We ran r²SCAN on MgRh2Ga (P4/mmm) and found that its V/N is 14.1 Å³ per atom.
When monoclinic Bi₂Te₃ (C2/m) is calculated with r2SCAN+D4, the V/N is 35.9 Å³ per atom. When Bi2Te3 (R-3m) is measured, the volume is 33.95 Å³/atom (diffraction).
We ran r²SCAN on TaIr4Sb (I4/mmm) and found that its V/N is 17.9 Å³ per atom.
When trigonal Al₂WO₆ (P-31m) is calculated with r2SCAN+U, the V/N is 9.3 Å³ per atom.
When monoclinic CsSc₁₃Ti₆Se₁₀S₂₂ (P2/m) is calculated with GGA-PBEsol, the V/N is 24.8 Å³ per atom.
When YCuOS (P4/nmm) is calculated with HSE, the V/N is 15.2 Å³ per atom.
When orthorhombic Sr₄CuFeO₈ (Cmmm) is calculated with r²SCAN, the V/N is 12.9 Å³ per atom.
We ran r²SCAN on Ag2AuF (R3m) and found that its V/N is 15.5 Å³ per atom.
We ran r²SCAN on Cu2O3 (Fdd2) and found that its V/N is 9.8 Å³ per atom.
When monoclinic Ti₅Ru₁₀Sn₂Si₃ (C2/m) is calculated with r2SCAN+rVV10, the V/N is 14.0 Å³ per atom.
We ran r²SCAN on cubic SiO₂ (Ia-3) and found that its V/N is 12.6 Å³ per atom. As measured, SiO2 (P3221) has a volume of 12.55 Å³/atom (diffraction).
When Zn5Ga16Sn3As24 (P2) is calculated with r²SCAN, the V/N is 23.3 Å³ per atom.